DFT results

Formula, Symmetry, System, measured, Functional, Remark, Result
Bi1 Ge2 In3 Se8, C222, -, -, PET-OMAD-S (machine-learned potential), without LO-TO splitting, highest-frequency Γ mode without LO–TO splitting 206 cm^-1
ordered Sc₀.₂₅In₀.₅Al₀.₂₅N, C2, -, -, r²SCAN+D3(BJ)-ATM, -, E_form -0.79 eV atom⁻¹
Sn2WSiO8, R3m, at 0.5 GPa, -, PBEsol, -, harmonic average of the effective mass of holes over crystal directions 3.080 m_0
ordered Sc₀.₅In₀.₂₅Ga₀.₂₅N, R3̄m, -, -, PBEsol, -, E_form -0.98 eV atom⁻¹
rock-salt CdTe, Fm-3m, -, CdTe (F-43m): volume = 34.01 Å³/atom (diffraction), LDA, -, V/N 26.3 Å³/atom
lanthanum aluminum oxide, I4/mcm, -, La2Al2O6 (R-3c): formation enthalpy = -3588 kJ/mol (298 K), PBE, -, E_form -3.27 eV atom⁻¹
ordered Ba₀.₅Sr₀.₅HfO₃, P4/mmm, external pressure of 5 GPa, -, PBE, -, V/N 14.2 Å³/atom
Si3 Ta2 Zr1, P3̄m1, -, -, MACE-MPA-0 (machine-learned potential), -, incompressibility 126 GPa
Hf1 Se1 Te1, -, "2D sheet, biaxially strained in plane by +1.5%", -, HSE06, -, calculated min. direct gap 1.303 eV
Co1 Cu1, P6₃/mmc, -, -, PBEsol, -, V/N 10.9 Å³/atom
Co3Pt2Ni3, Pm, -, -, LAK, -, DOS near E_F (about ±0.2 eV) 0.802 states/eV per atom; electron spin polarization in an energy window around E_F -65.70 %; highest spin moment of any atom 2.087 μB
ordered Cd₀.₅Zn₀.₅S₀.₅Se₀.₅, P3m1, under biaxial strain of +3% in the (112̄0) plane, -, r2SCAN, -, V/N 24.8 Å³/atom
Se2 Ta1 Te2 Zr1, P2/m, -, -, SevenNet-l3i5 (machine-learned potential), doubtful: it relaxed to a cell whose proportions differ from the given one's by over 8%, wavenumber of the lowest-lying optical phonon at the Brillouin zone centre (negative if imaginary) 30.72 cm^-1
Mo2 Sn1 Te8 W1, -, 2D sheet, -, rev-vdW-DF2, doubtful, work function φ 4.66 eV
TaNbSe5, Pmn21, -, -, MACE-MPA-0+D3(BJ) (machine-learned potential), -, V/N 31.3 Å³/atom
Al2 O6 Sc1 Y1, P4/mmm, -, -, r²SCAN+rVV10, doubtful: it includes the strain energy of another functional's geometry, E_form -3.46 eV atom⁻¹
rock-salt indium(III) nitride, Fm3̄m, -, "InN (P63mc): Debye temperature = 660 K (calorimetric, fit over narrow temperature range, heat capacity Debye fit)", PBE, -, θ_D from elastic constants 478.5 K
Mo1 N5 Nb1 Ti3, I4mm, -, -, r2SCAN, -, V/N 9.9 Å³/atom
B4 Mn1 V1, Pmmm, -, -, PBE, -, DOS near E_F (about ±0.2 eV) 0.414 states/eV per atom; electron spin polarization in an energy window around E_F 8.13 %; highest spin moment of any atom 1.677 μB
B2 Hg1 O6 Pb2, R3̄m, -, -, PBEsol, doubtful, harmonic average of the effective mass of holes over crystal directions 1.970 m_0
PtNiTe2, R3m, "+1% biaxial strain in the (0001) plane, other dimensions held", -, LDA, -, calculated energy band gap 0.00 eV
ordered Sn₀.₄Si₀.₁Ge₀.₅, Imm2, under biaxial strain of -1.5% in the (001) plane, -, rev-vdW-DF2, -, DOS near E_F (about ±0.2 eV) 0.092 states/eV per atom
hafnium germanate, I4̄m2, -, -, PBEsol, -, harmonic average of the effective mass of holes over crystal directions 3.711 m_0; Voigt–Reuss–Hill shear modulus 60.30 GPa; E_Hill 163.4 GPa; elastic stiffness coefficient c11 330.0 GPa; elastic stiffness coefficient c12 103.3 GPa
NbSnS2Se2, P2/m, -2.4% biaxial strain in the (100) plane, -, PBE, -, DOS near E_F (about ±0.2 eV) 0.442 states/eV per atom
O7 Ta2 Zn2, C2/m, -, -, MACE-MPA-0 (machine-learned potential), -, V/N 14.1 Å³/atom
vacancy-ordered double perovskite rubidium hexachlorostannate(IV), -, -, "highest zone-centre phonon = 318 cm⁻¹ (at room temperature, by Raman spectroscopy, on small crystals)", PET-OMAD-S (machine-learned potential), without LO-TO splitting, highest-frequency Γ mode without LO–TO splitting 300 cm^-1
rock-salt zinc(II) sulfide, -, -, "ZnS (zincblende, F-43m): formation enthalpy = -206 kJ/mol, or -1.068 eV/atom (298.15 K)", rSCAN, doubtful: it includes the strain energy of another functional's geometry, E_form -0.67 eV atom⁻¹
Li7 O6 Ta1, R3, -, -, PBE, -, harmonic average of the effective mass of holes over crystal directions 1.175 m_0
Ga2 In1 Lu1 O6, P3̄m1, "under biaxial strain of -3% in the (0001) plane, other dimensions fixed", -, HSE06@PBE, -, calculated min. direct gap 4.559 eV
S4 Se2 Sn3, Cm, under biaxial strain of -0.75% in the (001) plane, -, LDA, -, harmonic average of the effective mass of holes over crystal directions 1.188 m_0
Bi2FeAlO6, I4/m, -, -, LDA, -, E_form -1.96 eV atom⁻¹
Al2 In1 O6 Y1, P3̄m1, at the lattice parameters of ScInAl₂O₆, -, HSE06, -, calculated min. direct gap 5.139 eV